Calculated properties

Formula  Space group  System  Method  Remark  Mean atomic volume [Å³/atom]  measured
tetragonal Ni5GeSi  #123  (110) biaxial strain, ε = +1%  PET-OMat-S (machine-learned potential)  -  11.9  -
tetragonal VFeCoGa  #131  -  DFT-r2SCAN  -  11.5  -
tetragonal ordered In0.25Ga0.5Al0.25As  #82  -  DFT (LDA)  -  23.5  -
Pb2SnZnS4  Pm  -  DFT-PBEsol  -  26.9  -
monoclinic ordered Cd0.6Zn0.4Te0.8Se0.2  #8  at p = 3 GPa  PET-OMat-S (machine-learned potential)  -  30.0  -
trigonal ordered Cd0.25Zn0.75S0.75Se0.25  #156  -  PET-OMAD-S (machine-learned potential)  -  21.2  -
tetragonal PbZn4Se2Te3  #119  -  DFT-r2SCAN  -  29.1  -
monoclinic Au5Ni4  #12  -  EAM (force field)  -  14.5  -
orthorhombic Cu3GaS6  #65  -  MS-B86bl  doubtful: it relaxed to a cell whose proportions differ from the given one's by over 8%  18.4  -
rhombohedral ordered Sn0.5Ge0.5Se0.5Te0.5  #160  -  rVV10  -  29.2  -
MnP-type ZrTe  Pnma  -  OFR2  -  24.1  volume = 24.20 Å³/atom (293 K, diffraction)
monoclinic WNi3  #11  -  DFT-r2SCAN  -  11.6  -
orthorhombic ordered Sn0.5Ge0.5InP2  #42  (001) biaxial strain, ε = +1.5%  DFT-r2SCAN  -  24.2  -
orthorhombic W2CoIr  #51  (010) biaxial strain, ε = -1.5%  DFT-r2SCAN  -  13.7  -
monoclinic Fe7Co2Al3  #12  -  PET-OMat-S (machine-learned potential)  -  11.6  -
cubic ZnCuAl4O8  #216  at p = 8 GPa  SevenNet-0 (machine-learned potential)  -  9.4  -